{"formula": "Au1 La1 Si1 Zn2", "sg": "Imm2", "xc": "mBEEF", "mean density of states in a window of roughly ±0.2 eV centred on EF [states/eV per atom]": 0.342}
{"formula": "ordered W0.25Mo0.75S0.5Te1.5", "sg": "Imm2", "case": "under biaxial strain of +1% in the (010) plane", "xc": "MS2", "remark": "doubtful", "harmonic average of the effective mass of holes over crystal directions [m_0]": 1.344}
{"formula": "CaMn3SiGe3O12", "sg": "R-3", "xc": "HSE06", "remark": "not the ground state", "maximum site-projected spin moment [μ_B]": 4.402}
{"formula": "Cr1 Nb2 V1", "sg": "P4/mmm", "xc": "MACE-MPA-0 (machine-learned potential)", "cell volume per atom [Å³/atom]": 15.4}
{"formula": "C4 Ge2 Hf3 Sn3", "sg": "Pmm2", "xc": "PBEsol", "mean density of states in a window of roughly ±0.4 eV centred on EF [states/eV per atom]": 0.288}
{"formula": "In1 O3 Sc1", "sg": "R-3", "xc": "PBEsol", "wavenumber of the lowest-lying optical phonon at the Brillouin zone centre (negative if imaginary) [cm⁻¹]": 126.1, "one-third of the trace of the high-frequency dielectric tensor": 4.419, "isotropically averaged refractive index n(λ → ∞)": 2.102, "birefringence n∥ − n⊥ relative to the optic axis": -0.163}
{"formula": "Ca1 Ni1 O3 Pt3 S5", "sg": "Cm", "xc": "PBEsol", "remark": "not the ground state; doubtful", "ΔEf [eV/atom]": -0.67}
{"formula": "Ga3 Mg3 Ni2 Pd1", "sg": "P-6", "case": "+1% [11-20] uniaxial strain", "xc": "r2SCAN", "cell parameter a [Å]": 7.182, "c [Å]": 3.000, "ρ [g/cc]": 6.230, "average nearest-neighbour interatomic distance [Å]": 2.584, "shortest Ga–X distance (X in the first shell) [Å]": 2.507, "maximum first-shell bond length around gallium [Å]": 3.000}
{"formula": "Cd1 I3 Na1", "sg": "R-3", "xc": "MACE-MPA-0 (machine-learned potential)", "cell volume per atom [Å³/atom]": 37.9}
{"formula": "Al1 Rh4 Sc2 Zn1", "sg": "R-3m", "xc": "r2SCAN+rVV10", "mean density of states in a window of roughly ±0.2 eV centred on EF [states/eV per atom]": 0.311}
{"formula": "Al1 Co1 Ni1 Pd3", "sg": "P-6m2", "xc": "r2SCAN", "cell volume per atom [Å³/atom]": 13.6}
{"formula": "Au1 Pd1 Sb2 Yb2", "sg": "P-4m2", "xc": "PBEsol", "ΔEf [eV/atom]": -0.90}
{"formula": "C12H12N2Se2", "sg": "P-1", "xc": "LDA", "me* [m_0]": 2.01}
{"formula": "Ag3 Cu5", "sg": "P2/m", "case": "under biaxial strain of +3% in the (001) plane", "xc": "r2SCAN", "total energy per atom referenced to zero strain [meV/atom]": 6.452, "mean biaxial stress (tension positive) [GPa]": 1.918}
{"formula": "As1 Er1 O4", "sg": "I4_1/a", "xc": "PBEsol", "cell volume per atom [Å³/atom]": 11.4}
{"formula": "BiSb3Se6", "sg": "C2/c", "xc": "PBEsol", "cell volume per atom [Å³/atom]": 25.1}
{"formula": "K2CdTiO4", "sg": "I-4", "case": "+2.25% shear strain between [001] and [110]", "xc": "r2SCAN", "average nearest-neighbour interatomic distance [Å]": 2.088, "shortest O–X distance (X in the first shell) [Å]": 1.822, "maximum first-shell bond length around oxygen [Å]": 1.828}
{"formula": "AgCuSe6", "sg": "C2/m", "case": "+2% biaxial strain in the (100) plane, other dimensions held", "xc": "r2SCAN+rVV10", "average nearest-neighbour interatomic distance [Å]": 2.386, "shortest Ag–X distance (X in the first shell) [Å]": 2.636, "maximum first-shell bond length around silver [Å]": 2.636}
{"formula": "In4 N1 Sb3", "sg": "I222", "case": "under 4 GPa pressure", "xc": "r2SCAN", "cell volume per atom [Å³/atom]": 22.9}
{"formula": "Au8 Fe2 Nb1", "sg": "C2/m", "xc": "PBEsol", "mean density of states in a window of roughly ±0.4 eV centred on EF [states/eV per atom]": 0.608, "spin polarisation near the Fermi level [%]": -31.65, "maximum site-projected spin moment [μ_B]": 2.937}
{"formula": "Ag1 Co1 W2", "sg": "Pmm2", "xc": "MACE-MPA-0 (machine-learned potential)", "cell volume per atom [Å³/atom]": 14.9}
{"formula": "Sn2WMoS8", "sg": "P3m1", "xc": "r2SCAN+rVV10", "cell parameter a [Å]": 3.375, "c [Å]": 24.62, "ρ [g/cc]": 5.290, "average nearest-neighbour interatomic distance [Å]": 2.499}
{"formula": "Ag1 Al1 Mg3 Pt1 Y3", "sg": "P-6", "xc": "r2SCAN-L", "ΔEf [eV/atom]": -0.53}
{"formula": "Sc2Hf2Pd9Pt3", "sg": "Fmm2", "xc": "PET-OMat-S (machine-learned potential)", "elastic-constant Debye temperature TD [K]": 323.1}
{"formula": "Co2 Fe4 Ni1 Pd1", "sg": "Amm2", "xc": "r2SCAN", "remark": "doubtful: it relaxed to a cell whose proportions differ from the given one's by over 8%", "mean density of states in a window of roughly ±0.2 eV centred on EF [states/eV per atom]": 0.947, "spin polarisation near the Fermi level [%]": -72.08, "maximum site-projected spin moment [μ_B]": 3.166}
{"formula": "Bi3 Ga4 P1", "sg": "R3m", "xc": "PET-MAD-S 1.6 (machine-learned potential)", "wavenumber of the lowest-lying optical phonon at the Brillouin zone centre (negative if imaginary) [cm⁻¹]": 32.39}
{"formula": "Si3 Ti2 V1", "sg": "Amm2", "case": "under biaxial strain of -0.5% in the (010) plane", "xc": "PBEsol", "mean density of states in a window of roughly ±0.2 eV centred on EF [states/eV per atom]": 0.662, "total energy per atom referenced to zero strain [meV/atom]": 0.494, "mean biaxial stress (tension positive) [GPa]": -1.119}
{"formula": "Au5 Li1", "sg": "P2/m", "xc": "BEEF-vdW", "remark": "doubtful: it includes the strain energy of another functional's geometry", "ΔEf [eV/atom]": -0.20}
{"formula": "alpha-Ti", "sg": "P63/mmc", "experimental value": "volume = 17.66 Å³/atom (diffraction)", "xc": "PET-OMat-S (machine-learned potential)", "cell volume per atom [Å³/atom]": 17.3}
{"formula": "ordered Ni2CuIn0.5Ga0.5", "sg": "I4/mmm", "xc": "rev-vdW-DF2", "cell volume per atom [Å³/atom]": 12.4}
{"formula": "Mo3 S2 Se2", "sg": "C2/m", "xc": "PBEsol", "mean density of states in a window of roughly ±0.2 eV centred on EF [states/eV per atom]": 0.664}
{"formula": "O2 Sn1 Zn1", "sg": "Pmmn", "xc": "revTPSS", "remark": "doubtful: it includes the strain energy of another functional's geometry", "ΔEf [eV/atom]": -1.12}